Calculated properties

[PET-MAD-S 1.6 (machine-learned potential)] Cs2NH5 (Cm): mean atomic volume = 20 Å3/atom
[DFT (PBEsol)] wolframite-type NbGaO4: mean atomic volume = 11 Å3/atom; vs measured: NbGaO4 (C2): volume 12.59 Å³/atom (diffraction)
[PET-OMat-S (machine-learned potential)] CoAl2PtIr2 (#139): mean atomic volume = 14 Å3/atom
[r2SCAN meta-GGA] CsFrH2O2 (#8): mean atomic volume = 19 Å3/atom
[r2SCAN meta-GGA] Ga2AuRhSr (#129): mean atomic volume = 20 Å3/atom
[HSE06 hybrid DFT] AgAuCu4Ga2Te8 (Imm2): mean atomic volume = 28 Å3/atom
[DFT (PBEsol)] delafossite CuScO2 (#166): mean atomic volume = 13 Å3/atom; vs measured: volume 12.75 Å³/atom (diffraction)
[r²SCAN+SOC] Ti5Sb (Cmmm): mean atomic volume = 18 Å3/atom
[rVV10] TiHf2Se2Te4 (#12): mean atomic volume = 29 Å3/atom
[r2SCAN meta-GGA] MnMoV2 (#216): mean atomic volume = 13 Å3/atom
[r²SCAN+D3(BJ)] InBiTe3 (#8): mean atomic volume = 33 Å3/atom
[DFT (PBEsol)] Ag3Te (#194): mean atomic volume = 20 Å3/atom
[PET-OMAD-S (machine-learned potential)] AuPd2Ba (#166): mean atomic volume = 24 Å3/atom
[r2SCAN meta-GGA] ordered PbSnMg0.5Cd0.5Se3 (#5): mean atomic volume = 26 Å3/atom
[r2SCAN meta-GGA] PbCo2La2Ge3Si2 (#5): mean atomic volume = 19 Å3/atom
[MS-PBEl] RuIrO4 (I41md): mean atomic volume = 11 Å3/atom